{"compound": "Rb4IF3", "space_group": "Pm-3m", "method": "DFT (LDA)", "computed electronic band gap [eV]": 3.9}
{"compound": "parascandolaite (potassium magnesium fluoride)", "method": "WC", "computed electronic band gap [eV]": 7.2}
{"compound": "RbN3", "space_group": "P4/mmm", "system": "at 12 GPa", "method": "GW (G₀W₀@LDA)", "computed electronic band gap [eV]": 6.6}
{"compound": "NaNCO", "space_group": "R3m", "system": "P = 2.5 GPa", "method": "PW91", "computed electronic band gap [eV]": 4.6}
{"compound": "WIr2Cu", "space_group": "P4/mmm", "method": "DFT (PBE)", "computed electronic band gap [eV]": 0.0}
{"compound": "FeSb (iron monoantimonide)", "space_group": "P63/mmc", "method": "DFT (PBEsol)", "remark": "not the ground state", "computed electronic band gap [eV]": 0.0}
{"compound": "wurtzite aluminum nitride", "system": "ε_biax = -1% in the (0001) plane", "method": "hybrid DFT (HSE06)", "computed electronic band gap [eV]": 5.7, "measured": "unstrained AlN (hexagonal, P63mc): band gap = 5.9 eV (293 K)"}
{"compound": "Ag2S (silver sulphide)", "space_group": "Pn-3m", "method": "DFT (PBE)", "computed electronic band gap [eV]": 1.5, "measured": "Ag2S (monoclinic phase I (distorted anti-PbCl2 type), P21/c): band gap = 0.9 eV (synchrotron IR transmission)"}
{"compound": "B3 beryllium telluride", "system": "ε_biax = +0.8% in the (001) plane", "method": "LAK", "computed electronic band gap [eV]": 2.5, "measured": "unstrained BeTe (zinc blende, F-43m): band gap = 2.8 eV (300 K, indirect, optical reflection)"}
{"compound": "BN", "space_group": "F-43m", "system": "-1.2% uniaxial strain along [110]", "method": "GW (G₀W₀@PBE)", "computed electronic band gap [eV]": 5.9, "measured": "unstrained BN (zincblende, F-43m): band gap = 6.4 eV (300 K)"}
{"compound": "zinc-blende InP", "space_group": "F-43m", "system": "-1% biaxial strain in the (110) plane", "method": "GLLB-SC", "computed electronic band gap [eV]": 1.5, "measured": "unstrained InP (cubic (-43m), F-43m): band gap = 1.35 eV"}
{"compound": "fluorite-type SrCl2", "space_group": "Fm-3m", "system": "+3% biaxial strain in the (001) plane", "method": "GW (G₀W₀@LDA)", "computed electronic band gap [eV]": 7.4, "measured": "unstrained SrCl2 (Fm-3m): band gap = 7.5 eV"}
{"compound": "Sr2PdS3", "space_group": "Immm", "method": "DFT (PBEsol)", "computed electronic band gap [eV]": 0.0}
{"compound": "GaAlO3", "space_group": "R3m", "system": "ε_biax = -1% in the (0001) plane", "method": "HSE06@PBE", "computed electronic band gap [eV]": 3.7, "measured": "GaAlO3 (alloy, R-3c): band gap = 6.45 eV (film, XPS energy-loss onset)"}
{"compound": "CuAu-ordered GaAlN2", "system": "(001)-plane biaxial strain: +1%, cell clamped out of plane", "method": "GW (G₀W₀@PBE)", "computed electronic band gap [eV]": 4.1}
{"compound": "AgCuSi", "space_group": "P63/mmc", "method": "DFT (PBEsol)", "computed electronic band gap [eV]": 0.0}
{"compound": "rock-salt strontium telluride", "system": "(110)-plane biaxial strain: +2.4%, cell clamped out of plane", "method": "PBE0@PBE", "computed electronic band gap [eV]": 3.1, "measured": "unstrained SrTe (Fm-3m): smallest direct gap = 3.6 eV (optical spectroscopy)"}
{"compound": "rock-salt magnesium sulfide", "space_group": "Fm-3m", "system": "applied [110]–[001] shear of +1.5%", "method": "DFT (PBEsol)", "computed electronic band gap [eV]": 2.7}
{"compound": "c-boron phosphide", "system": "uniaxial strain ∥ [111]: +1.5%", "method": "GW (G₀W₀@PBE)", "computed electronic band gap [eV]": 1.9, "measured": "unstrained BP (F-43m): band gap = 2.0 eV (298 K)"}
{"compound": "hexagonal diamond silicon", "method": "hybrid DFT (HSE06)", "computed electronic band gap [eV]": 1.1, "measured": "band gap = 1.2 eV (4-layer polytype, optical transmission)"}
{"compound": "ScAlN2", "space_group": "P3m1", "system": "+2.4% biaxial strain in the (0001) plane", "method": "GW (G₀W₀@PBE)", "computed electronic band gap [eV]": 3.8}
{"compound": "rock-salt ScSe", "space_group": "Fm-3m", "method": "rev-vdW-DF2", "computed electronic band gap [eV]": 0.0}
{"compound": "rock-salt calcium sulfide", "space_group": "Fm-3m", "system": "ε_biax = -0.75% in the (001) plane", "method": "DFT (LDA)", "computed electronic band gap [eV]": 1.9, "measured": "unstrained CaS (Fm-3m): band gap = 4.41 eV"}
{"compound": "fluorite-type LuH2", "space_group": "Fm-3m", "system": "+2.25% biaxial strain in the (001) plane", "method": "DFT (LDA)", "computed electronic band gap [eV]": 0.0, "measured": "unstrained LuH2 (Fm-3m): band gap = 0 eV (a metal, no gap)"}